When V9Ru2Ni2Ge in I4/mcm is calculated with GGA-PBE, the mean atomic volume is 13.3 Å³/atom. When ordered Sr0.5Ca0.5WS3 in P4/mmm is calculated with SevenNet-l3i5 (machine-learned potential) (remark: doubtful: it relaxed to a cell whose proportions differ from the given one's by over 8%), the mean atomic volume is 21.9 Å³/atom. As measured, unstrained Pt3Fe (Cu3Au type, Pm-3m) has an ordered moment of 3.3 μB (for Fe, atomically ordered, neutron diffraction). We ran GGA-PBE on Pt3Fe in Cmmm (+1.5% biaxial strain in the (001) plane) and found that its electronic density of states near the Fermi level (within about 0.2 eV) is 0.962 states/eV per atom, its spin polarization near E_F is -32.83 % and its largest atomic spin magnetic moment is 3.270 Bohr magnetons. When NaGaBiI in P63mc is calculated with GGA-PBE, the electronic density of states near the Fermi level (within about 0.2 eV) is 0.627 states/eV per atom. When InBPSb in Pmm2 is calculated with SevenNet-l3i5 (machine-learned potential) (remark: doubtful: the cell is unstable against strain in DFT), the Hill shear modulus is 28.34 GPa, the modulus of elasticity (Hill average) is 75.04 GPa, the Poisson's ratio (Voigt–Reuss–Hill average) is 0.324, the v_L (polycrystal) is 4.433 km s⁻¹, the transverse sound velocity v_t of the polycrystalline aggregate is 2.263 km s⁻¹ and the Θ_D (elastic) is 274.1 K. We ran optB88-vdW on the strontium titanium tin oxide Sr2TiSnO6 in P4/mcc and found that its calculated electronic band gap is 2.48 eV. Measurements on unstrained SiO2 (P3121) find a volume of 12.58 Å³/atom (diffraction). When silicon(IV) oxide in Ima2 (-2.4% equibiaxial strain in (001)) is calculated with PET-MAD-S 1.6+D3(BJ) (machine-learned potential), the mean atomic volume is 16.7 Å³/atom. When stannite-type HgCu2GeS4 (+2.25% equibiaxial strain in (001)) is calculated with r²SCAN, the ε_zz (z normal to the (001) plane) is -3.010 %. When the magnesium cadmium zinc oxide MgCdZnO3 in P3m1 (uniaxially strained by +4.5% along [0001]) is calculated with PBE+D3 (remark: without LO-TO splitting), the highest phonon wavenumber at q = 0 (without LO–TO splitting) is 570 cm⁻¹. We ran MACE-MPA-0 (machine-learned potential) on a 2D sheet of CrAsS4 (in-plane strain: +1.5%, biaxial) (remark: not the ground state) and found that its strain energy is 3.267 meV per atom and its mean in-plane 2D stress (positive = tensile) is 0.978 N/m. When FeGeSi in Fmmm (+3% equibiaxial strain in (001)) is calculated with GGA-PBEsol, the net magnetization is 0.00 Bohr magnetons per atom. When CaBe2Ge2-type Ni2LaAs2 is calculated with GGA-PBE, the ΔE_f is -0.87 eV per atom. When TiCoSi4 in Amm2 is calculated with r²SCAN, the electronic density of states near the Fermi level (within about 0.2 eV) is 0.535 states/eV per atom. When Ba2ScSbO6 in P4/mmm (P4/mmm order with 33% unlike pairs) is calculated with GGA-PBE, the mean atomic volume is 14.4 Å³/atom. We ran PBE+D3(BJ) on NaBBr4 in Cmcm and found that its calculated electronic band gap is 4.17 eV. When ZrNF in P-43m is calculated with revPBE, the ΔE_f is -2.47 eV per atom. We ran SevenNet-0 (machine-learned potential) on B6AsSb5 in P3m1 and found that its Hill shear modulus is 43.99 GPa, its modulus of elasticity (Hill average) is 117.5 GPa, its C11 is 187.0 GPa, its C12 is 89.33 GPa, its C13 is 79.38 GPa and its C33 is 200.0 GPa. When Hf3Zr3SiC2N3 in Cm is calculated with MS2, the electronic density of states near the Fermi level (within about 0.4 eV) is 0.267 states/eV per atom. When magnesium diiodide in R-3m (-2.4% equibiaxial strain in (0001)) is calculated with PBE+D4, the strain energy is 7.796 meV per atom and the average of the two in-plane principal stresses (tension taken as positive) is -1.606 GPa. In experiments on unstrained WO3 (P21/c), the smallest direct gap is 3.5 eV (direct optical gap, photoelectrochemical). When WO3 in Pm-3m (-2% uniaxial strain along [110]) is calculated with GW (G0W0 from PBE), the calculated smallest valence-to-conduction band gap at the same k-point is 2.033 eV. We ran GGA-PBEsol on ordered Zr0.5Ti0.5S2 in R-3m and found that its electronic density of states near the Fermi level (within about 0.2 eV) is 0.409 states/eV per atom. We ran GGA-PBEsol on cubic Mn3Ga in Fm-3m (spins ferromagnetic) and found that its mean atomic volume is 11.3 Å³/atom. When the lanthanum scandium bismuth oxide La2ScBiO6 in R3 is calculated with SevenNet-0 (machine-learned potential), the ΔE_f is -2.92 eV per atom. We ran SevenNet-0+D3(BJ) (machine-learned potential) on MgCd2ZnSe4 in P3m1 and found that its wavenumber of the lowest-lying optical phonon at the Brillouin zone centre (negative if imaginary) is 26.10 cm⁻¹. When the potassium thallium bromide KTlBr2 in P-3m1 is calculated with RPBE, the C33 is 25.31 GPa, the C44 is 6.39 GPa, the Poisson's ratio (Voigt–Reuss–Hill average) is 0.310, the v_L (polycrystal) is 2.264 km s⁻¹, the transverse sound velocity v_t of the polycrystalline aggregate is 1.189 km s⁻¹ and the Θ_D (elastic) is 114.2 K. We ran GGA-PBE on intermetallic MgAgAuSn in F-43m (remark: doubtful) and found that its mean Fermi velocity ⟨v_F⟩ is 9.031 10⁵ m/s. When CoTl2SiO4 in Pc is calculated with r²SCAN, the largest atomic spin magnetic moment is 2.650 Bohr magnetons. We ran GGA-PBE on a 2D sheet of GeAsSe (ΔL/L_0 = +2% along the in-plane direction orthogonal to a shortest lattice vector, other dimensions clamped) and found that its wavenumber of the lowest-lying optical phonon at the Brillouin zone centre (negative if imaginary) is 27.76 cm⁻¹. We ran GGA-PBEsol on monoclinic YLiO2 (-3.6% uniaxial deformation along [010], cell otherwise fixed) and found that its mean nearest-neighbour distance is 1.942 Å, its shortest Y–X distance (X in the first shell) is 2.173 Å and its maximum first-shell bond length around yttrium is 2.316 Å. We ran GGA-PBEsol on ordered Mg0.5Zn0.5HfO3 in R3 and found that its mean atomic volume is 11.3 Å³/atom. We ran GGA-PBEsol on Sn2ZrNbO6 in R3m and found that its density is 6.144 g/cm^3, its mean nearest-neighbour distance is 2.079 Å, its a is 5.780 Å, its cell length c is 14.50 Å and its ⟨d_NN⟩ (Nb site, 6-fold coordination) is 2.030 Å. When the gold silver antimonide Au2AgSb in P-6m2 is calculated with GGA-PBEsol (remark: doubtful), the mean nearest-neighbour distance is 2.763 Å, the a is 4.199 Å and the cell length c is 5.559 Å.